crystal  space group  case  theory  volume [Å³/atom]  measured
rocksalt VC  -  +2% biaxial strain parallel to (001)  GFN1-xTB (tight binding)  9.0  unstrained VC (Fm-3m): volume 9.14 Å³/atom (diffraction)
ordered GeS0.5Se1.5  C2  under uniaxial strain of -1.6% in the [001] direction  PET-MAD-S 1.6 (machine-learned potential)  26.8  -
ordered Ta0.5Nb0.5P  P-6m2  -  PET-OMat-S (machine-learned potential)  16.1  -
PbHfO2S  P4/mmm  P = 10 GPa  PET-OMAD-S (machine-learned potential)  15.9  -
Ge4SSe2Te  Pmmm  -  PBEsol  22.0  -
In6PAs5  Pm  -  GFN1-xTB (tight binding)  27.8  -
GeSi2O6  C2  -  PET-OMAD-S (machine-learned potential)  13.1  -
Ti4Nb4C5  Cm  +2.4% biaxial strain parallel to (001)  PET-OMat-S (machine-learned potential)  13.4  -